Calculated properties

Crystal  Symmetry  Case  measured  Method  Result
CoAl2TiO6  P63mc, hexagonal  -  -  r2SCAN+U  largest atomic moment 2.58 μB; magnetisation 0.00 T; lead of parallel spins over the best other order -1 meV per magnetic atom
Mn2Fe2Co  R-3m  -  -  DFT-r2SCAN  net moment 2.9 μB per atom
Hf5MnSn3  P63/mcm, hexagonal  -  -  DFT-r2SCAN  density 11.75 g/cm³; cohesive energy 5.30 eV/atom; states at Fermi level 0.745 per eV per atom
FeAl3Si2  Pbcn  (100) surface, no spin  -  DFT-r2SCAN  surface energy 1.4 J/m²
Na3TbHfO5  P2/c, monoclinic  -  -  DFT-r2SCAN  volume 13 Å³ per atom
(10-10) Zr5Pb3Si surface  P63/mcm, hexagonal  -  -  DFT-r2SCAN  work function 4.2 eV
IrO(NO3)2  C2/c, monoclinic  -  -  r2SCAN+rVV10  density 4.17 g/cm³; energy above competing phases 68 meV/atom; cohesive energy 4.09 eV/atom
D03 Fe3Ga  -  compare: structure  Fe3Ga (Pm-3m): volume 12.45 Å³/atom (diffraction)  DFT-PBEsol  volume in PBEsol 11.37 Å³ per atom; formation energy in PBEsol -0.091 eV per atom; largest moment on an atom in PBEsol 2.39 μB
Fe2SBr2  C2, monoclinic  -  -  DFT-r2SCAN  volume 22 Å³ per atom
LiLa4MoTc2O12  P-1, triclinic  -  -  DFT-HSE06  energy of formation -2.7 eV per atom
Mn2O(SO4)  I41/amd  -  -  r2SCAN+U  calculated least direct gap 3.28 eV
Cu2Zr2O5  P21, monoclinic  nonmagnetic calculation  -  DFT-r2SCAN  density 6.03 g/cm³; cohesive energy 6.31 eV/atom
Zn3WO6  Pna21, orthorhombic  -  -  DFT-r2SCAN  density 7.13 g/cm³; energy above competing phases 40 meV/atom; cohesive energy 4.84 eV/atom
Ag5(HF2)2F8  C2/m, monoclinic  -  -  DFT-HSE06  calculated band gap 2.6 eV
Ni2ZrO5  Cmcm, orthorhombic  -  -  r2SCAN+U  density 5.17 g/cm³; energy above competing phases 190 meV/atom; states at Fermi level 0.30 per eV per atom
FeNiAs  P4/nmm, tetragonal  double counting: fixed, bands: r2scan, kelvin: 600  -  r2SCAN+DMFT at 600 K with a fixed double counting  magnetic ions' share of the states at the poorer edge of the gap by DMFT, taken as 0 if there is no gap or a wide band sets it 0.00 %
lithium iron nitride (Li3FeN2)  Pmna, orthorhombic  -  -  DFT-r2SCAN  largest atomic moment 3.15 μB; magnetisation 0.00 T; lead of parallel spins over the best other order -650.1 meV per magnetic atom
(21-31) ScTiMn4 surface  R3m, rhombohedral  -  -  DFT-r2SCAN  surface energy 1.9 J/m²
Ti3WN4  Pm-3m  -  -  DFT-r2SCAN  net moment 0.0 μB per atom
Mg2NbN3  Cc, monoclinic  -  -  r2SCAN, Reuss's bound at 300 K  Reuss bulk modulus at 300 K by r2SCAN 150.7 GPa
Rh(BF4)F2  P21/m, monoclinic  -  -  DFT-r2SCAN  density 3.44 g/cm³; energy above competing phases 50 meV/atom; cohesive energy 4.47 eV/atom
Sr2FeAuS4  P42/mmc, tetragonal  -  -  DFT-r2SCAN  net moment 0.0 μB per atom
NiSe4  R-3, rhombohedral  -  -  r2SCAN+rVV10  energy of formation -0.1 eV per atom
(103) MnNi2 surface  I4/mmm, tetragonal  -  -  DFT-r2SCAN  work function 4.9 eV